First-principles data

Task: estimate the DFT (r2SCAN) result for the (112̄0) surface of Co₃Ni₂Ag intermetallic (space group #187) (slab thickness = 6.4 Å).
Answer: magnetic moment 1.20 μB/atom

Q: What does DFT (PBEsol) give for a neutral scandium vacancy defect (VSc) (next to 3 As and 3 Sb) in Sc₆Sb₂As₃Te (space group #12) (vs. pure elements, 36 atoms/cell)?
A: The E_f is 3.92 eV.

Task: estimate the DFT (r2SCAN) result for Pd substituting for Au (11-fold site) in ZrAu3Al2 (space group P63/mmc) (1 in 18).
Answer: N(E) within ~0.4 eV of E_F 0.398 states/eV per atom

Q: What does HISS give for the CaCdPH(112̄0) surface (space group #186) (slab thickness = 6.3 Å)?
A: The E_vac − E_CBM is 2.85 eV.

Task: estimate the DFT (r2SCAN) result for the (001) surface of RuRh₅Al₆ intermetallic (space group #71) (slab thickness = 18.9 Å).
Answer: specific surface energy 2.24 J m⁻²

Task: estimate the DFT (r2SCAN) result for PtZnAg₇ intermetallic (space group #44).
Answer: mean bond length at the Ag site for 12-fold coordination 2.869 Å

Task: estimate the DFT (r2SCAN) result for beta′-molybdenum(VI) oxide (space group #14).
Answer: theoretical widest DOS gap near the Fermi level E_F 1.650 eV and theoretical electronic gap between occupied and empty levels 1.650 eV
Measurements on MoO3 (orthorhombic alpha-MoO3, Pnma) find a band gap of 3.2 eV.

Q: What does DFT (PBEsol) give for Fe₃Ni₃Pt₈In₂ intermetallic (space group #42)?
A: The theoretical energy gap is 0.00 eV.

Task: estimate the DFT (r2SCAN) result for the (112̄0) surface of iridium nickel silicide IrNiSi₄ (space group #166) (slab thickness = 7.8 Å).
Answer: average nearest-neighbor distance ⟨d_NN⟩ 2.360 Å, slab thickness between the outermost nuclei 6.004 Å and smallest interatomic separation 2.312 Å

Task: estimate the TPSS result for a neutral tellurium vacancy defect (VTe) in rubidium lithium zirconium telluride Rb₂Li₂ZrTe₄ (space group #5) (vs. pure elements, 36 atoms/cell) (remark: doubtful: it includes the strain energy of another functional's geometry).
Answer: E_f 3.61 eV

Task: estimate the PET-OMAD-S (machine-learned potential) result for the gallium aluminum antimonide Ga₄AlSb₅ (space group #119).
Answer: lowest zone-center optical phonon frequency (negative if imaginary) 44.06 cm⁻¹

Q: What does rev-vdW-DF2 give for Sb substituting for Si in SrPd2GaSi (space group P4/nmm) (1 in 8) (remark: doubtful: it includes the strain energy of another functional's geometry)?
A: The ΔE_sub is 0.20 eV.